Compound & Symmetry & Case & Theory & Volume per atom [Å3/atom] & measured \\
\hline
hcp cadmium metal & - & +2.25% uniaxial strain along [11-20] & DFT (PBE) & 22.8 & unstrained Cd (P63/mmc): volume 21.59 Å³/atom (diffraction) \\
monoclinic PdNi₃GeSi₃ & Pm, No. 6 & -1% uniaxial strain along [010] & DFT (PBE) & 13.3 & - \\